When AlInP2 in P3m1 is calculated with PET-MAD-S 1.6 (machine-learned potential), the bulk modulus K is 72 GPa. We ran GW (G0W0 from PBEsol) on SnTiBa2O6 in Pmm2 and found that its calculated band gap is 3.20 eV. When AlGa2N3 in P3m1 (P3m1 ordering, 33% unlike pairs) is calculated with PBE0@PBE, the calculated band gap is 4.42 eV. When AlGa2N3 (alloy, P63mc) is measured, the band gap is 4.09 eV (film, photoluminescence peak). When Tl2BiAsSnS6 in P3 is calculated with MACE-MPA-0 (machine-learned potential), the bulk modulus K is 24 GPa. We ran PBE on BiLiNa2O4 in P-6m2 and found that its cell volume per atom is 14.3 Å3/atom. When NbHfSr2O6 in P4/mmm is calculated with LAK, the mean density of states in a window of roughly ±0.2 eV centred on E_F is 0.245 states/eV per atom. When γ-WO3 is calculated with BLYP (remark: doubtful), the cell volume per atom is 14.7 Å3/atom. Experimentally, it has a volume of 13.22 Å³/atom (diffraction). When Ga2AlSbAs2 in P3m1 is calculated with PET-OMAD-S (machine-learned potential), the cell volume per atom is 24.7 Å3/atom. We ran LDA on Zn3Mn in Pm-3m (remark: not the ground state) and found that its mean density of states in a window of roughly ±0.2 eV centred on E_F is 0.550 states/eV per atom, its average Fermi velocity is 4.453 10⁵ m/s, its spin polarisation near the Fermi level is -2.03 % and its largest local magnetic moment (spin contribution) is 2.364 μB. In the lab, Zn3Mn (α) shows an ordered moment of 2.5 μB (for Mn, neutron diffraction). We ran HSE06 on a nanosheet of SnHf2S3Se3 and found that its calculated band gap is 1.37 eV. We ran HSE06@PBE on CO2 in C2221 and found that its calculated band gap is 9.32 eV. When Ga4SnTe7 in P-3m1 (using the GeGa4Te7 cell parameters) is calculated with PBE+D3(BJ), the mean density of states in a window of roughly ±0.4 eV centred on E_F is 0.427 states/eV per atom. We ran LDA on wurtzite InSb (uniaxial strain ε = +1.5% along [1-100]) (remark: doubtful: differences from other cells or methods may come from unequal k-meshes, smearings or other settings; without LO-TO splitting) and found that its maximum zone-center phonon frequency (no LO-TO splitting) is 185 cm-1. As measured, unstrained InSb (F-43m) has a highest zone-centre phonon of 179.5 cm⁻¹ (300 K, THz-TDS and far-FTIR reflectivity). When a nanosheet of ZrHfSe4 (+2.4% in-plane uniaxial strain perpendicular to the shortest lattice vector) is calculated with PBE (remark: doubtful), the electron effective mass m* is 0.31 m_0. When LuNi2B2C in I4/mmm is calculated with PBEsol, the cell volume per atom is 10.3 Å3/atom. When LaCuAl3 in I4mm is calculated with PBEsol (remark: without LO-TO splitting), the maximum zone-center phonon frequency (no LO-TO splitting) is 346 cm-1. When CrAuTe2 in P-3m1 (+1% (11-20) biaxial strain) is calculated with PBE, the net spin moment is 0.80 μ_B/atom. When Sn2In2Ag2Au3 in Imm2 (-1.5% (100) biaxial strain) is calculated with TPSS, the mean density of states in a window of roughly ±0.2 eV centred on E_F is 0.357 states/eV per atom. We ran PBEsol on Al3Ga2As3Sb2 in R3m and found that its cell volume per atom is 25.3 Å3/atom. We ran rVV10 on Na2AgSbBr6 in Fm-3m and found that its electron effective mass m* is 0.26 m_0. We ran PET-MAD-S 1.6 (machine-learned potential) on cubic TiSrO3 in Pm-3m (uniaxial strain ε = +1% along [110]) and found that its strain energy is 1.031 meV per atom and its longitudinal stress in uniaxial tension (+) or compression (−) is 2.757 GPa. We ran PBE0@PBE on NbTa2K3O9 in P4/mmm (+4.5% [100]/[001] shear strain) and found that its calculated band gap is 4.12 eV. We ran PBE on NiFeB in Amm2 (uniaxially strained by +1.5% along [001], zero transverse strain) and found that its mean density of states in a window of roughly ±0.4 eV centred on E_F is 0.816 states/eV per atom, its spin polarisation near the Fermi level is -32.97 %, its largest local magnetic moment (spin contribution) is 1.944 μB, its strain energy is 2.475 meV per atom and its longitudinal stress in uniaxial tension (+) or compression (−) is 5.603 GPa. When GaAl3N4 in Pm-3m (under 12 GPa) is calculated with PBEsol, the calculated smallest direct gap is 2.328 eV. As measured, GaAl3N4 (alloy, P63mc) has a band gap of 5.2 eV (film, doped, 295 K, photoluminescence). We ran LAK on BiAuO2 in P3m1 and found that its calculated band gap is 1.17 eV. We ran PBE+U on Fe3NO4F3 in R3 and found that its formation energy from the elements is -1.51 eV/atom. We ran PBE on PtPdCo in I4mm and found that its mean density of states in a window of roughly ±0.2 eV centred on E_F is 0.970 states/eV per atom, its average Fermi velocity is 3.835 10⁵ m/s, its spin polarisation near the Fermi level is -63.57 % and its largest local magnetic moment (spin contribution) is 2.006 μB. When LuYLa2O6 in P3m1 is calculated with LDA (remark: doubtful: it includes the strain energy of another functional's geometry), the formation energy from the elements is -3.73 eV/atom. We ran WC on WC-type VC (+2% (0001) biaxial strain) (remark: without LO-TO splitting) and found that its maximum zone-center phonon frequency (no LO-TO splitting) is 505 cm-1. When GeBiSbS4 in I-4m2 is calculated with r²SCAN, the formation energy from the elements is -0.20 eV/atom. When HgKRbO2 in I4mm (uniaxially strained by +2.4% along [001], zero transverse strain) is calculated with PBE, the mean nearest-neighbour distance is 2.347 Å, the min. O–1NN distance is 2.009 Å and the maximum distance from O to its first-shell neighbors is 2.012 Å. When Ti3VO8 in P-4m2 is calculated with PET-OMat-S (machine-learned potential), the Hill-averaged shear modulus G_H is 28.25 GPa, the isotropic Young's modulus in the Voigt–Reuss–Hill (VRH) scheme is 80.39 GPa, the C11 is 233.6 GPa, the C12 is 222.9 GPa, the C13 is 131.4 GPa and the C33 is 187.4 GPa.